First-principles data

In experiments on HfO2 (P21/c), the highest zone-centre phonon is 773 cm⁻¹ (Raman scattering). anatase HfO2 in I41/amd was studied in PBEsol (remark: without LO-TO splitting), where its top optical phonon equals 656 cm-1.
trigonal MgCu₃S₂Se₂ in P3m1, #156 was studied in PBEsol (remark: without LO-TO splitting), where its top optical phonon equals 362 cm-1.